{"compound": "baddeleyite-type NbON", "method": "HSE06", "calculated E_gap [eV]": 2.8, "observed": "NbON (P21/c): band gap 2.1 eV (film)"}
{"compound": "GaTi4N3", "space_group": "P63/mmc", "method": "HSE06", "calculated E_gap [eV]": 0.0}
{"compound": "stibioclaudetite (SbAsO3)", "space_group": "P21/c", "method": "TASK", "calculated E_gap [eV]": 4.6}
{"compound": "Sr3La4O9", "space_group": "Cc", "method": "DD-RSH-CAM with spin-orbit coupling", "calculated E_gap [eV]": 6.5}
{"compound": "MgSO4", "space_group": "Cmcm", "method": "HSE06", "calculated E_gap [eV]": 7.9}
{"compound": "KP3O8", "space_group": "P-3", "method": "HSE06", "calculated E_gap [eV]": 7.3}
{"compound": "RbBa8Ag7Te8F8", "space_group": "I-4m2", "system": "spin-restricted", "method": "r2SCAN+rVV10", "calculated E_gap [eV]": 2.0}
{"compound": "SrSn2", "space_group": "P-3m1", "method": "r2SCAN+rVV10", "calculated E_gap [eV]": 0.0}
{"compound": "FeB2", "space_group": "Pmmn", "method": "HSE06", "calculated E_gap [eV]": 0.0}
{"compound": "La3BiO6", "space_group": "R-3", "method": "r2SCAN", "calculated E_gap [eV]": 3.1}
{"compound": "Ba2NbO(PO4)2F", "space_group": "P1", "method": "r2SCAN", "calculated E_gap [eV]": 3.7}
{"compound": "Cu4Hg8PtGa3S16", "space_group": "I-4", "method": "r2SCAN", "calculated E_gap [eV]": 0.1}
{"compound": "Cu16In7RhO32", "space_group": "C2", "method": "r2SCAN+U", "calculated E_gap [eV]": 0.5}
{"compound": "Sm2BeGa2O7", "space_group": "P-42_1m", "method": "HSE06", "remark": "4f levels left out", "calculated E_gap [eV]": 5.2}
{"compound": "Lu3Ga5O12 garnet", "method": "HSE06", "calculated E_gap [eV]": 5.2, "observed": "optical gap 5.53 eV (295 K, absorption onset)"}
{"compound": "In2Si2O7", "space_group": "C2/m", "method": "B3LYP", "calculated E_gap [eV]": 4.8}
{"compound": "MgIn2Te4", "space_group": "I-4", "method": "HSE06", "calculated E_gap [eV]": 2.0}
{"compound": "Ag8Hg4Ge3TaTe8S8", "space_group": "C2", "method": "HSE06", "calculated E_gap [eV]": 0.0}
{"compound": "Ba5Bi2O2", "space_group": "P4/mmm", "method": "HSE06", "calculated E_gap [eV]": 0.7}
{"compound": "Ag16Hg7Sn8WSe32", "space_group": "P1", "method": "HSE06", "calculated E_gap [eV]": 0.5}
{"compound": "Li3CuFe2O6", "space_group": "C2/m", "method": "HSE06", "calculated E_gap [eV]": 1.9}
{"compound": "Zn3P2S8", "space_group": "I-4m2", "method": "r2SCAN", "calculated E_gap [eV]": 1.3, "observed": "Zn3P2S8 (P-4n2): band gap 3.12 eV (optical)"}
{"compound": "MgTiN2", "space_group": "R-3m", "method": "HSE06", "calculated E_gap [eV]": 1.3}
{"compound": "LaCuOTe", "space_group": "P4/nmm", "method": "r2SCAN", "calculated E_gap [eV]": 1.5, "observed": "band gap 2.31 eV (298 K, bulk sample)"}
{"compound": "Ba5As2O2", "space_group": "C2/m", "method": "HSE06", "calculated E_gap [eV]": 1.7}
{"compound": "CdIn4P4S", "space_group": "R3m", "method": "r2SCAN", "calculated E_gap [eV]": 0.9}
{"compound": "Mg3As2", "space_group": "Ia-3", "method": "G0W0 with spin-orbit coupling", "calculated E_gap [eV]": 2.5, "observed": "band gap 2.6 eV (cubic)"}
{"compound": "CaCdBi2", "space_group": "I4/mmm", "method": "r2SCAN", "calculated E_gap [eV]": 0.0}
{"compound": "LaCoN3", "space_group": "C2/m", "method": "HSE06", "calculated E_gap [eV]": 1.3}
{"compound": "barium tetragermanate-type BaSi4O9", "space_group": "P321", "method": "HSE06", "calculated E_gap [eV]": 6.5}
{"compound": "Hf4Bi3Te", "space_group": "Pmmn", "method": "r2SCAN+rVV10", "calculated E_gap [eV]": 0.0}
{"compound": "monoclinic As2Se3", "space_group": "P2_1/c", "method": "an optimally tuned hybrid with spin-orbit coupling", "calculated E_gap [eV]": 2.2, "observed": "band gap 2.1 eV (crystalline)"}